{"compound": "Cr1 O2 Sb2 Te3", "space_group": "I4/mmm, tetragonal", "system": "cell parameters taken from Sb₂CrO₂Se₃", "method": "BEEF-vdW", "net magnetization [Bohr magnetons per atom]": 0.38}
{"compound": "Ag1 Fe1 O6 Sr2", "space_group": "R-3, rhombohedral", "method": "AM05", "net magnetization [Bohr magnetons per atom]": 0.35}
{"compound": "S4 Se4 Ta1 V3", "space_group": "P3m1, trigonal", "method": "GGA-PBEsol", "net magnetization [Bohr magnetons per atom]": 0.23}
{"compound": "Au1 Fe2 Ir1", "space_group": "C2/m, monoclinic", "method": "vdW-DF-cx", "net magnetization [Bohr magnetons per atom]": 1.64}
{"compound": "S4 Se2 V2 Zr1", "space_group": "P-3m1, trigonal", "system": "biaxial ε_∥ = -1.5%, (0001) plane", "method": "HISS", "net magnetization [Bohr magnetons per atom]": 0.25}
{"compound": "Ga2 Ge1 Mn2", "space_group": "P-3m1, trigonal", "method": "TM", "remark": "doubtful: the cell isn't fully relaxed", "net magnetization [Bohr magnetons per atom]": 0.81}
{"compound": "Co1 Fe3 Ni2", "space_group": "P4/mmm, tetragonal", "method": "LDA+SOC", "net magnetization [Bohr magnetons per atom]": 1.54}
{"compound": "Fe7 Pt1", "space_group": "Im-3m, cubic", "method": "DFT-LDA", "net magnetization [Bohr magnetons per atom]": 2.11}
{"compound": "Au2 Ti1", "space_group": "I4/mmm, tetragonal", "method": "r2SCAN+D3(BJ)", "net magnetization [Bohr magnetons per atom]": 0.18}
{"compound": "Sc3CoPd2Ag3Zn3", "space_group": "Imm2", "method": "AM05", "net magnetization [Bohr magnetons per atom]": 0.05}
{"compound": "ScNbFe4", "space_group": "F-43m", "experimental value": "Sc0.5Nb0.5Fe2 (alloy, P63/mmc): saturation moment per atom 0.1433 μB (4 K, magnetometry)", "method": "vdW-DF-cx", "net magnetization [Bohr magnetons per atom]": 0.91}
{"compound": "Fe3 Ta2 V1", "space_group": "R-3m, rhombohedral", "method": "r2SCAN+rVV10", "remark": "doubtful", "net magnetization [Bohr magnetons per atom]": 0.92}
{"compound": "MnFeSn2", "space_group": "Fm-3m", "method": "r²SCAN", "net magnetization [Bohr magnetons per atom]": 1.64}
{"compound": "Eu1 I1 In2 O4", "space_group": "P4/mmm, tetragonal", "method": "LDA+U+SOC", "net magnetization [Bohr magnetons per atom]": 0.74}
{"compound": "Al6 Fe1 Mn3 Ni2", "space_group": "Cmmm, orthorhombic", "method": "GGA-PBEsol", "net magnetization [Bohr magnetons per atom]": 0.47}
{"compound": "Ge1 Mn3", "space_group": "I4/mmm, tetragonal", "system": "biaxial ε_∥ = -1%, (100) plane", "experimental value": "unstrained Ge1 Mn3 (D0_22, I4/mmm): saturation moment per atom 0.23 μB (298 K, composition Mn3.4Ge)", "method": "r²SCAN", "remark": "not the ground state", "net magnetization [Bohr magnetons per atom]": 2.34}